When CrRuCo4Al2 intermetallic (R-3m) is calculated with SevenNet-0 (machine-learned potential), the enthalpy of formation is -0.29 eV/atom. We ran r²SCAN on In4SbAs3Ge4S4 (R3m) and found that its enthalpy of formation is -0.20 eV/atom. We ran r²SCAN on Ni2PSb2Cl (P21) and found that its enthalpy of formation is -0.25 eV/atom. When C14H12F4I2N2 (P21/c) is calculated with optB88-vdW (remark: doubtful: it includes the strain energy of another functional's geometry), the enthalpy of formation is -0.29 eV/atom. When TiTa2Mo6 intermetallic (P-31m) is calculated with mBEEF (remark: doubtful: it includes the strain energy of another functional's geometry), the enthalpy of formation is -0.11 eV/atom. When Sr2PtZn3Ga4 intermetallic (P-4m2) is calculated with r²SCAN, the enthalpy of formation is -0.51 eV/atom. When strontium scandium ruthenium oxide (Sr2ScRuO6) (P-1) is calculated with SevenNet-0 (machine-learned potential), the enthalpy of formation is -2.51 eV/atom. We ran MS2 on layered perovskite K2SrTa2O7 and found that its enthalpy of formation is -2.87 eV/atom. When Mn4PtPd2Ni3 intermetallic (P4mm) is calculated with HSE06 (remark: doubtful: it relaxed to a cell whose proportions differ from the given one's by over 8%), the enthalpy of formation is -0.45 eV/atom. When mercuric chloride (HgCl2) (P-3m1) is calculated with r²SCAN+D4 (remark: doubtful: it includes the strain energy of another functional's geometry), the enthalpy of formation is -0.76 eV/atom. Experiment gives HgCl2 (Pnma) a formation enthalpy of -220 kJ/mol, or -0.77 eV/atom (298 K, thermochemical tables). When titanium monotelluride (TiTe) (P-6m2) is calculated with RPA@r²SCAN, the enthalpy of formation is -0.74 eV/atom. When SnCdSSe (P2/m) is calculated with LAK (remark: doubtful: it includes the strain energy of another functional's geometry), the enthalpy of formation is -0.49 eV/atom.